* arsenopyrite (iron sulfarsenide), (0 0 1) face, t$_{film}$ = 5.2 Å: LDA (remark: doubtful) avg. NN distance r$_{NN}$ 2.159 Å, slab thickness d between the centres of the outermost atoms 3.316 Å, shortest interatomic contact 2.101 Å
* ordered ZnS$_{0.5}$Se$_{0.5}$ (P3m1): LDA calculated widest gap in the density of states around E$_{F}$ 1.253 eV, calculated E$_{LUMO}$ − E$_{HOMO}$ 1.253 eV
* tungstenite (tungsten disulphide) (P6$_{3}$/mmc), sheet, 5L: HSE06@PBE CBM depth below vacuum 3.76 eV [experimental value: WS2 (R3m): electron affinity 3.62 eV (film, 1 layer, inverse photoemission with UPS)]
* (11-20)-oriented HfWN$_{2}$ surface (P-6m2), t$_{film}$ = 8.8 Å: PBEsol electronic density of states near the Fermi level (within about 0.2 eV) 0.473 states/eV per atom
* ordered Pt$_{2}$Ge$_{0.5}$Si$_{0.5}$ (C2/m): PBEsol lowest q = 0 optical phonon frequency ν$_{opt}$ (minus sign if imaginary) 51.95 cm^-1
* HfVO$_{4}$ (P2$_{1}$/c): PET-OMat-S (machine-learned potential) Voigt–Reuss–Hill shear modulus 100.3 GPa, Hill-averaged Young's modulus 259.8 GPa, Poisson's ratio ν$_{H}$ in the Hill approximation 0.295, aggregate compressional wave velocity V$_{P}$ 6.989 km s⁻¹, aggregate shear-wave velocity V$_{S}$ 3.768 km s⁻¹, Debye temperature derived from elastic moduli 554.9 K
* GST124 (R-3m), Si substitutional on Sb, on 1 of 8 sublattice sites: PBEsol substitution energy 0.31 eV
* Pb2ZrTiO6 (Pmm2): PBE (remark: doubtful) harmonic mean of the directional hole effective masses 0.572 m₀
* BiSbSe$_{3}$ (R3m), sheet, 2L: LDA (remark: doubtful) VBM depth below vacuum 5.61 eV
* (1 0 1)-oriented Th$_{2}$Cu surface (I4/mcm), t$_{film}$ = 11.1 Å: r2SCAN+D3(BJ) calculated band gap 0.00 eV [experimental value: bulk Th2Cu (I4/mcm): band gap 0 eV (a metal, no gap)]
* ordered In$_{0.75}$Ga$_{0.25}$Se (Cm), sheet, 1 layer thick: HSE06@PBE calculated band gap 2.34 eV
* ordered Li$_{0.5}$Na$_{0.5}$AgO (C2/c): PBE cell volume per atom 14.8 Å³/atom